Task: estimate the DFT (r2SCAN) result for hexagonal MnOs in P63/mmc, no. 194.
Answer: calculated bandgap 0.00 eV

Q: What does hybrid DFT (HSE06) give for hexagonal CsH in P63/mmc, no. 194?
A: The calculated bandgap is 3.87 eV.
When CsH (Fm-3m) is measured, the band gap is 4.4 eV (at zero pressure).

Q: What does hybrid DFT (HSE06) give for trigonal BaHfF6 in P-31c, no. 163?
A: The calculated bandgap is 8.94 eV.

Task: estimate the DD-r²SCANH with spin-orbit coupling result for tetragonal K2Sr(O2)2 in I-42d, no. 122.
Answer: calculated bandgap 6.40 eV

Task: estimate the hybrid DFT (HSE06) result for tetragonal SrCu2(BO3)2 in I-42m, no. 121.
Answer: calculated bandgap 3.84 eV

Q: What does r²SCANh give for tetragonal La4Ti3O9S3 in P4/nmm, no. 129?
A: The calculated bandgap is 1.97 eV.

Q: What does hybrid DFT (HSE06) give for monoclinic PdSeS in C2/m, no. 12?
A: The calculated bandgap is 0.00 eV.
In the lab, PdSeS (PdS2 type) shows a band gap of 0.65 eV.

Task: estimate the DFT (r2SCAN) result for orthorhombic LaCl3 in Pnma, no. 62.
Answer: calculated bandgap 4.11 eV
In experiments on LaCl3 (P63/m), the band gap is 7.0 eV.

Q: What does hybrid DFT (HSE06) give for monoclinic Bi2CdSe4 in C2/m, no. 12?
A: The calculated bandgap is 1.54 eV.

Q: What does r²SCAN+rVV10 give for RbBiZrS4 in Pmc21?
A: The calculated bandgap is 1.59 eV.

Q: What does hybrid DFT (HSE06) give for cinnabar-type HgSe?
A: The calculated bandgap is 1.56 eV.
Experiment gives HgSe (F-43m) a band gap of 0.0 eV (zero-gap material).

Task: estimate the rev-vdW-DF2 result for orthorhombic BiInS3 in Pnma, no. 62.
Answer: calculated bandgap 1.38 eV
Measurements on BiInS3 (Pnma) find a band gap of 1.3 eV (film, 500 nm, optical absorption).

Q: What does hybrid DFT (HSE06) give for LiAlTi2O6 in R3?
A: The calculated bandgap is 5.08 eV.

Q: What does r²SCAN+U give for monoclinic FeVO4 in P21/c, no. 14?
A: The calculated bandgap is 2.60 eV.
Experimentally, FeVO4 (phase I, P-1) has a band gap of 2.1 eV.

Task: estimate the DFT (r2SCAN) result for tetragonal double perovskite Sr2CdWO6.
Answer: calculated bandgap 3.57 eV

Q: What does r²SCAN+rVV10 give for rhombohedral LuBN2 in R-3c, no. 167?
A: The calculated bandgap is 2.96 eV.

Task: estimate the an optimally tuned hybrid with spin-orbit coupling result for orthorhombic Na4MoO4(SO4) in F222, no. 22.
Answer: calculated bandgap 7.68 eV

Q: What does evGW0 give for SiO2N in R3?
A: The calculated bandgap is 10.94 eV.

Q: What does hybrid DFT (HSE06) give for trigonal NaUVO6 in P3, no. 143?
A: The calculated bandgap is 3.15 eV.

Q: What does DD-r²SCANH with spin-orbit coupling give for NaLi3TeO5 in P-1?
A: The calculated bandgap is 6.58 eV.

Task: estimate the DFT (PBEsol) result for hexagonal SrBe3O4 in P-62c, no. 190.
Answer: calculated bandgap 4.05 eV

Q: What does r²SCAN+rVV10 give for chalcopyrite AgGaS2 in I-42d?
A: The calculated bandgap is 1.55 eV.
Experiment gives it a band gap of 2.62 eV (298 K).

Q: What does HSE06 with spin-orbit coupling give for tetragonal LuAgS2 in I41md, no. 109?
A: The calculated bandgap is 1.89 eV.

Q: What does GW (G0W0 from r²SCAN) give for cubic Ag3VS4 in P-43m, no. 215 (start: r²SCAN)?
A: The calculated bandgap is 1.78 eV.

Q: What does hybrid DFT (HSE06) give for monoclinic Rb2SiTe2S in C2/m, no. 12?
A: The calculated bandgap is 1.70 eV.

Q: What does hybrid DFT (HSE06) give for rhombohedral AcSI in R-3m, no. 166?
A: The calculated bandgap is 4.03 eV.

Task: estimate the HSE06+D3 result for tetragonal PbBi2O4Cl in P4/mmm, no. 123.
Answer: calculated bandgap 0.00 eV

Q: What does DFT (PBE) give for tetragonal Nb2Rh in I4/mcm, no. 140?
A: The calculated bandgap is 0.00 eV.

Task: estimate the hybrid DFT (HSE06) result for rhombohedral Co3TeO6 in R3, no. 146.
Answer: calculated bandgap 2.32 eV

Q: What does r²SCAN+rVV10 give for tetragonal PbBiO2Br in P4/mmm, no. 123?
A: The calculated bandgap is 1.26 eV.
Measurements on PbBiO2Br (alloy, I4/mmm) find a band gap of 2.47 eV (optical absorption edge).

Task: estimate the hybrid DFT (HSE06) result for B2 CsI.
Answer: calculated bandgap 4.96 eV
Measurements on it find a band gap of 6.3 eV (B2 (CsCl-type)).

Q: What does r²SCAN+U give for cubic Sr2NiFeO6 in Fm-3m, no. 225?
A: The calculated bandgap is 0.00 eV.